1. Ta$_{3}$Nb$_{4}$ (#139), (110) plane strained biaxially by +0.75%: HSEsol calculated electronic band gap 0.00 eV
2. AgCuS (#63): HSE06 hybrid DFT calculated electronic band gap 1.20 eV [observed: AgCuS (room-temperature orthorhombic (beta), Cmc21): band gap = 0.9 eV (optical diffuse reflectance)]
3. SrMgIn$_{2}$ (#225): DFT-LDA heat of formation -0.35 eV/atom
4. Sc$_{6}$TaSbO$_{2}$ (#225): r²SCAN+rVV10 heat of formation -1.46 eV/atom
5. SrHgF4 (P4/mmm), 1 + 1 superlattice: HSE06 hybrid DFT average volume per atom 15.4 Å³/atom
6. CaSrICl$_{3}$ (#160): DFT (PBEsol) (remark: without LO-TO splitting) maximum zone-center phonon frequency (no LO-TO splitting) 198 cm-1
7. Ca$_{2}$AuAg (#123): HSE12s mean density of states in a window of roughly ±0.2 eV centred on E$_{F}$ 0.621 states/eV per atom, ⟨v$_{F}$⟩ 6.725 10⁵ m/s
8. InAl4As4Sb (I-4m2): DFT (PBEsol) calculated electronic band gap 0.85 eV
9. AgAl$_{3}$Sb$_{2}$Te$_{2}$ (#115): DFT (PBEsol) calculated lowest direct band-gap energy E$_{dir}$ 0.747 eV
10. BaCuSbSe3 (P21/m): DFT (PBEsol) Voigt–Reuss–Hill shear modulus 24.47 GPa, polycrystalline Young's modulus (Hill) 61.90 GPa, Voigt-Reuss-Hill Poisson ratio ν$_{VRH}$ 0.265, longitudinal sound velocity v$_{l}$ (polycrystalline) 3.608 km/s, transverse sound velocity v$_{t}$ of the polycrystalline aggregate 2.041 km/s
11. Al$_{4}$NAs$_{3}$ (#25): DFT (PBEsol) (remark: without LO-TO splitting) maximum zone-center phonon frequency (no LO-TO splitting) 618 cm-1
12. SiC (Imm2): GFN1-xTB (tight binding) (remark: without LO-TO splitting) maximum zone-center phonon frequency (no LO-TO splitting) 832 cm-1 [observed: SiC (3C (zinc blende), F-43m): highest zone-centre phonon = 797.5 cm⁻¹ (292 K, FTIR reflectance)]
13. Ba$_{4}$N$_{2}$FBr (#166): HSE06 hybrid DFT electron band mass 0.60 m0
14. Rb$_{2}$HgZnF$_{6}$ (#225): DFT (PBEsol) low-frequency dielectric constant 11.9
15. In4GaPSb4 (R3m): r2SCAN meta-GGA mean density of states in a window of roughly ±0.2 eV centred on E$_{F}$ 0.031 states/eV per atom, Voigt–Reuss–Hill shear modulus 25.33 GPa, polycrystalline Young's modulus (Hill) 64.70 GPa, elastic stiffness coefficient c$_{11}$ 85.34 GPa, elastic stiffness coefficient c$_{12}$ 31.00 GPa, elastic stiffness coefficient c$_{13}$ 26.85 GPa
16. BaVAsO6 (P312): DFT (PBEsol) elastic stiffness coefficient c$_{13}$ 56.33 GPa, elastic stiffness coefficient c$_{33}$ 128.5 GPa, elastic stiffness coefficient c$_{44}$ 36.99 GPa, Voigt-Reuss-Hill Poisson ratio ν$_{VRH}$ 0.330, longitudinal sound velocity v$_{l}$ (polycrystalline) 5.769 km/s, transverse sound velocity v$_{t}$ of the polycrystalline aggregate 2.907 km/s
17. Mg2CdZnO4 (P4mm): MACE-MPA-0+D3(BJ) (machine-learned potential) K$_{0}$ 144 GPa
18. CdHg$_{2}$Be$_{2}$O$_{5}$ (#160): DFT-LDA (remark: doubtful: it includes the strain energy of another functional's geometry) heat of formation -1.34 eV/atom
19. SrAuAs (#187): r2SCAN meta-GGA calculated electronic band gap 0.00 eV
20. InAl$_{2}$NSb$_{2}$ (#8): r²SCAN+SOC average volume per atom 23.3 Å³/atom
21. TaGa (#63): PET-OMAD-S (machine-learned potential) (remark: without LO-TO splitting) maximum zone-center phonon frequency (no LO-TO splitting) 300 cm-1
22. Zr$_{2}$SSe$_{2}$Te (#8), uniaxially strained by -1% along [010]: DFT-LDA mean density of states in a window of roughly ±0.2 eV centred on E$_{F}$ 0.126 states/eV per atom
23. CaTaIr (#129): HSE06 hybrid DFT (remark: doubtful: it includes the strain energy of another functional's geometry) heat of formation -0.50 eV/atom
24. Y$_{2}$Mn$_{2}$IrRuGe$_{4}$ (#21): r²SCAN+rVV10 magnetic moment per atom 0.62 Bohr magnetons per atom
25. Cd2BeSeTe2 (Imm2): revTPSS electron band mass 0.12 m0
26. Ce$_{3}$AlN (#221): HISS calculated electronic band gap 0.00 eV
27. ZnRuAs (#129): r2SCAN meta-GGA heat of formation -0.25 eV/atom
28. In$_{3}$Pt$_{2}$ (#12): r2SCAN meta-GGA mean density of states in a window of roughly ±0.4 eV centred on E$_{F}$ 0.225 states/eV per atom, frequency of the highest optical mode at Γ in the computed cell 187.4 cm-1
29. WMoS$_{2}$Se$_{2}$ (#187): RPA@r²SCAN heat of formation -0.86 eV/atom
30. WNi$_{3}$Cu$_{2}$ (#123): r2SCAN meta-GGA average volume per atom 11.7 Å³/atom
31. Zr3Sc3Ru2Pd4 (I4/mmm), +1.6% biaxial strain in the (110) plane, other dimensions held: DFT (PBEsol) mean density of states in a window of roughly ±0.4 eV centred on E$_{F}$ 0.702 states/eV per atom, energy relative to the unstrained structure 9.207 meV per atom, average in-plane normal stress (+ tensile, − compressive) 5.073 GPa
32. Ca$_{2}$In$_{2}$O$_{5}$ (#121): DFT (PBEsol) (remark: without LO-TO splitting) maximum zone-center phonon frequency (no LO-TO splitting) 643 cm-1